Simulation summary

Mg2ZnO3 in I4/mmm (+1.2% uniaxial strain along [110]) was studied in rigid-ion Morse (force field), where its atomic volume equals 9.4 Å³/atom.
Within PET-OMAD-S (machine-learned potential), CdHg2S2Se in R3m is found to have an atomic volume of 26.2 Å³/atom.
Ru4PtAl5 in P4/mmm was studied in DFT (PBEsol), where its atomic volume equals 13.3 Å³/atom.
Within r²SCAN+SOC, double perovskite NaLa2TaO6 (ε_biax = -2.4% in the (010) plane) is found to have an atomic volume of 13.5 Å³/atom.
Within DFT (PBEsol), AlPO4 in I-4 is found to have an atomic volume of 15.6 Å³/atom. In experiments on it, the volume is 12.94 Å³/atom (diffraction).
Au2CdGeSe2Te2 in Fmm2 was studied in MACE-MPA-0 (machine-learned potential), where its atomic volume equals 29.9 Å³/atom.
Within LAK, YSbO3 in R3m is found to have an atomic volume of 18.1 Å³/atom.
Within optPBE-vdW, Ba2Ga3Si in P6/mmm (-3% biaxial strain in the (11-20) plane) is found to have an atomic volume of 27.1 Å³/atom.
NbFeCoSi in F-43m was studied in DFT (PBEsol), where its atomic volume equals 12.2 Å³/atom.
Within HSE06 hybrid DFT, HfTe in P-6m2 is found to have an atomic volume of 23.2 Å³/atom.
InNiSn in F-43m was studied in r2SCAN meta-GGA, where its atomic volume equals 19.6 Å³/atom.
Rb2HgGeSe4 in I-4 was studied in PET-OMAD-S (machine-learned potential), where its atomic volume equals 31.6 Å³/atom.
KNaMg2Bi2 in P4mm was studied in r2SCAN meta-GGA, where its atomic volume equals 31.4 Å³/atom.
Sr2MoH2 in Fmmm was studied in r2SCAN meta-GGA, where its atomic volume equals 23.8 Å³/atom.
Within r2SCAN meta-GGA, CrB-type CaSi is found to have an atomic volume of 23.7 Å³/atom. When CaSi (Cmcm) is measured, the volume is 24.22 Å³/atom (diffraction).
Within HSE06 hybrid DFT, BaBO3 in P1 (under 1.5 GPa) is found to have an atomic volume of 15.4 Å³/atom.
BiSCl in P3m1 was studied in DFT-LDA, where its atomic volume equals 26.3 Å³/atom. Experiment gives BiSCl (Pnma) a volume of 25.33 Å³/atom (diffraction).
Sr4GeS5 in I4 (at 2 GPa) was studied in TM, where its atomic volume equals 25.2 Å³/atom.
Within DFT (PBEsol), Fe2Co in P-3m1 (ε_biax = +1.5% in the (0001) plane) is found to have an atomic volume of 11.3 Å³/atom.
SrO2 in Cmcm (-1% [100] uniaxial strain) was studied in r²SCAN+D4, where its atomic volume equals 17.2 Å³/atom. Experimentally, unstrained SrO2 (I4/mmm) has a volume of 13.76 Å³/atom (diffraction).
Cu2Pb3GeAs6 in P1 was studied in MACE-MPA-0 (machine-learned potential), where its atomic volume equals 26.8 Å³/atom.
Mg2AgGaTe4 in I-42m (+4.5% [001] uniaxial strain) was studied in AM05, where its atomic volume equals 32.5 Å³/atom.
Mg3ZrPd4 in P4/mmm was studied in r2SCAN meta-GGA, where its atomic volume equals 16.4 Å³/atom.
Within PET-MAD-S 1.6 (machine-learned potential), YGaF6 in R-3 is found to have an atomic volume of 14.6 Å³/atom.
monoclinic HfO2 in P21/c (+1% [001] uniaxial strain) was studied in OFR2, where its atomic volume equals 11.4 Å³/atom. Measurements on unstrained HfO2 (P21/c) find a volume of 11.53 Å³/atom (diffraction).
Within rMS-RPBEl, V2B in I4/mcm is found to have an atomic volume of 10.5 Å³/atom.
Within DFT-LDA, ZnV2O6 in Amm2 (under 4 GPa) is found to have an atomic volume of 13.6 Å³/atom. Experiment gives ZnV2O6 (C2) at ambient pressure a volume of 11.07 Å³/atom (diffraction).
Within HSE12s, Fe8CoNi3 in C2/m (remark: doubtful) is found to have an atomic volume of 12.7 Å³/atom.
Within MACE-MPA-0 (machine-learned potential), Y2AgGa in P4/mmm is found to have an atomic volume of 23.6 Å³/atom.
B6AsN5 in P31m was studied in r2SCAN meta-GGA, where its atomic volume equals 7.1 Å³/atom.
Within r2SCAN meta-GGA, SrAl2Se4 in I422 is found to have an atomic volume of 27.1 Å³/atom.
K2AgF5 in P4/mmm was studied in PET-MAD-S 1.6 (machine-learned potential), where its atomic volume equals 17.8 Å³/atom.